{"formula": "trigonal SrAlGeH", "sg": "P3m1", "xc": "DFT (r2SCAN)", "formation energy from the elements [eV per atom]": -0.6}
{"formula": "orthorhombic Ba2LaYPd4", "sg": "Pmm2", "xc": "DFT (r2SCAN)", "formation energy from the elements [eV per atom]": -0.7}
{"formula": "trigonal Mg2Al2O5", "sg": "P-3m1", "xc": "DFT (r2SCAN)", "formation energy from the elements [eV per atom]": -3.1}
{"formula": "monoclinic TlHf2ZrS6", "sg": "C2/m", "xc": "DFT (r2SCAN)", "formation energy from the elements [eV per atom]": -1.6}
{"formula": "2H-BaCoO3", "xc": "r2SCAN+U", "formation energy from the elements [eV per atom]": -2.0}
{"formula": "inverse perovskite Lu3InN", "xc": "DFT (PBE)", "formation energy from the elements [eV per atom]": -1.0}
{"formula": "monoclinic BaPd2Ga2", "sg": "P21/c", "xc": "DFT (r2SCAN)", "formation energy from the elements [eV per atom]": -0.7}
{"formula": "calcite-type ZnCO3", "experimental value": "formation enthalpy = -813 kJ/mol, or -1.69 eV/atom (298 K)", "xc": "DFT (r2SCAN)", "formation energy from the elements [eV per atom]": -1.6}
{"formula": "tetragonal Ag2HgI4", "sg": "I-4", "xc": "DFT (r2SCAN)", "formation energy from the elements [eV per atom]": -0.3}
{"formula": "tetragonal Mg2PoSe", "sg": "I-42d", "xc": "r2SCAN+rVV10", "formation energy from the elements [eV per atom]": -1.1}
{"formula": "AcPdPbBi", "sg": "P4/nmm", "xc": "DFT (r2SCAN)", "formation energy from the elements [eV per atom]": -0.7}
{"formula": "cubic Ni3Be", "sg": "Pm-3m", "case": "without spin polarization", "xc": "DFT (PBE)", "formation energy from the elements [eV per atom]": -0.2}
{"formula": "cubic LiMgPdSb", "sg": "F-43m", "xc": "r2SCAN+rVV10", "formation energy from the elements [eV per atom]": -0.6}
{"formula": "ZnRh2O4 spinel", "xc": "DFT (r2SCAN)", "formation energy from the elements [eV per atom]": -1.1}
{"formula": "tetragonal Fe2CoNi", "sg": "P4/mmm", "xc": "DFT (r2SCAN)", "formation energy from the elements [eV per atom]": -0.1}
{"formula": "rhombohedral CuAlGe", "sg": "R-3m", "xc": "DFT (r2SCAN)", "formation energy from the elements [eV per atom]": 0.0}
{"formula": "tetragonal LaCoGe", "sg": "P4/nmm", "case": "without spin polarization", "xc": "DFT (r2SCAN)", "formation energy from the elements [eV per atom]": -0.5}
{"formula": "tetragonal ThNi2", "sg": "I4/mmm", "xc": "DFT (PBE)", "formation energy from the elements [eV per atom]": -0.5}
{"formula": "Ba2PtAu", "sg": "Amm2", "xc": "DFT (PBE)", "formation energy from the elements [eV per atom]": -0.8}
{"formula": "tetragonal BaRe2P2", "sg": "I4/mmm", "xc": "DFT (r2SCAN)", "formation energy from the elements [eV per atom]": -0.6}
{"formula": "cubic Ir6Ga2B", "sg": "Fm-3m", "xc": "DFT (r2SCAN)", "formation energy from the elements [eV per atom]": -0.2}
{"formula": "rhombohedral TlCa2BiO6", "sg": "R3", "xc": "DFT (r2SCAN)", "formation energy from the elements [eV per atom]": -1.9}
{"formula": "SrNiGa3", "sg": "I4mm", "xc": "DFT (r2SCAN)", "formation energy from the elements [eV per atom]": -0.5}
{"formula": "monoclinic AuInCl6", "sg": "C2", "case": "without spin polarization", "xc": "r2SCAN+rVV10", "formation energy from the elements [eV per atom]": -0.9}
{"formula": "B2 RuAl", "sg": "Pm-3m", "experimental value": "formation enthalpy = -124 kJ/mol (give or take 0.017, by direct synthesis calorimetry)", "xc": "DFT (r2SCAN)", "formation energy from the elements [eV per atom]": -0.7}
{"formula": "CaCoGe", "sg": "Pnma", "xc": "DFT (r2SCAN)", "formation energy from the elements [eV per atom]": -0.3}
{"formula": "monoclinic InGeBO5", "sg": "C2/c", "xc": "DFT (r2SCAN)", "formation energy from the elements [eV per atom]": -2.0}
{"formula": "tetragonal Rb3BrCl2", "sg": "P4/mmm", "xc": "r2SCAN+rVV10", "formation energy from the elements [eV per atom]": -2.2}
{"formula": "triclinic Pb2BI7", "sg": "P1", "xc": "r2SCAN+rVV10", "formation energy from the elements [eV per atom]": -0.4}
{"formula": "monoclinic Li2PdF4", "sg": "P21/c", "xc": "r2SCAN+rVV10", "formation energy from the elements [eV per atom]": -2.4}
{"formula": "tetragonal Y3Ni8", "sg": "P-4m2", "xc": "DFT (r2SCAN)", "formation energy from the elements [eV per atom]": -0.3}
{"formula": "cubic BaAuBi", "sg": "F-43m", "xc": "DFT (r2SCAN)", "formation energy from the elements [eV per atom]": -0.8}